Simulation summary

* ScPt₂Si(131) in Cmcm: r2SCAN meta-GGA surface energy 1.69 J/m²
* half-Heusler LiMgSb in F-43m: r2SCAN meta-GGA ratio of the best direction's lattice thermal conductivity to the worst's at 300 K by the Boltzmann equation in r2SCAN 1.00, lattice thermal conductivity in its worst direction at 300 K by the Boltzmann equation in r2SCAN 10.75 W/(m K), mean width of the phonons, as a share of their frequency, at 300 K by the Boltzmann equation in r2SCAN 1.6 %, lattice thermal conductivity in its best direction at 300 K by the Boltzmann equation in r2SCAN 10.75 W/(m K), free path beyond which half of the heat is carried at 300 K by the Boltzmann equation in r2SCAN 118.6 nm, mean lattice thermal conductivity with one isotope of each element at 300 K by the Boltzmann equation in r2SCAN 10.91 W/(m K)
* Nb₄FeSi in P4/mcc: PBE, from the Fermi surface mean plasma frequency 2.56 eV
* Sc2O3 in R-3c: HSE06 hybrid DFT computed least direct gap 6.18 eV [observed: Sc2O3 (Ia-3): band gap 6.0 eV (approximate)]
* trigonal Rb₂GeF₆: r2SCAN meta-GGA static dielectric constant 5.8
* NaZnSb in P4/nmm: r2SCAN meta-GGA formation energy -0.41 eV per atom
* ErPtSi in Pnma: r2SCAN meta-GGA (remark: 4f moments left out) net magnetic moment 0.00 μB per atom
* Tl₂HgSnTe₄ in I-42m: HSE06 hybrid DFT computed least direct gap 0.81 eV
* RbTlO2 in R-3m: HSE06 hybrid DFT computed band gap 2.08 eV
* CaPtSi(110) in P2₁3: r2SCAN meta-GGA surface energy 1.22 J/m²
* antifluorite Li₂Te: r2SCAN meta-GGA harmonic heat capacity per volume at 298 K by r2SCAN 1.62 MJ/(m³·K)
* LiBeAs in P4/nmm: HSE06 hybrid DFT computed band gap 1.57 eV
* Na2Zn(CO3)2 in R-3m: r2SCAN meta-GGA net magnetic moment 0.00 μB per atom
* L21 ScNi₂Al: r2SCAN meta-GGA volume 13.6 Å³ per atom
* omeiite (OsAs₂) in Pnnm: r2SCAN, from the elastic constants longitudinal sound speed of a polycrystal 5.71 km/s, shear sound speed of a polycrystal 3.48 km/s, Debye temperature from the elastic constants 441 K
* CeNiAl₂ in Cmcm: PBEsol, fully quasi-harmonic mean linear thermal expansion at 300 K in the full quasi-harmonic approximation by PBEsol 8.5 10⁻⁶/K
* TaBeB in P-6m2: r2SCAN meta-GGA volume 9.9 Å³ per atom
* ThSb in Fm-3m: r2SCAN+rVV10 formation energy -1.08 eV per atom
* LuPt₂Si in Pnma: r2SCAN, from the Fermi surface mean plasma frequency 3.14 eV
* KMgAs in P6₃/mmc: G0W0 with spin-orbit coupling computed band gap 1.87 eV
* KTlO2 in R-3m: r2SCAN meta-GGA net magnetic moment 0.00 μB per atom
* Rh2ZnB2 in I4/mmm: PBEsol with the coupling to phonons Sommerfeld coefficient γ 3.34 mJ/(mol K²)
* K2TiO3 in Cmcm: HSE06 hybrid DFT volume 16.0 Å³ per atom
* cubic K₃AlF₆: HSE06 hybrid DFT computed least direct gap 8.71 eV
* Na₂TiF₆ in P321: r2SCAN+rVV10 formation energy -3.49 eV per atom
* Cs₂LiTlF₆ in Fm-3m: HSE06 hybrid DFT computed band gap 5.45 eV
* D019 WIr3 in P63/mmc: DFT (PBE) volume 14.7 Å³ per atom [observed: volume 14.35 Å³/atom (diffraction)]
* FeBi2 in I4/mcm, no spin: r2SCAN meta-GGA volume 21.5 Å³ per atom
* loellingite FeAs₂: r2SCAN meta-GGA Debye mean of the sound speeds 4.46 km/s, highest sound speed in any direction 7.05 km/s, lowest sound speed in any direction 3.37 km/s, acoustic impedance of a polycrystal 49.2 MRayl, least lattice thermal conductivity at 300 K by Cahill's model 1.13 W/(m K)
* KNaTe in P63/mmc: r2SCAN+rVV10 lowest optical vibration -50 cm⁻¹, highest vibration at Γ, with the longitudinal shift 210 cm⁻¹
* A15 Cr₃Si: DFT (PBEsol) formation energy -0.40 eV per atom [observed: formation enthalpy -30 kcal/mol, or -0.325 eV/atom (298 K)]
* Ir₂ZnB₂ in I4/mmm: r2SCAN meta-GGA volume 11.1 Å³ per atom [observed: volume 11.08 Å³/atom (diffraction)]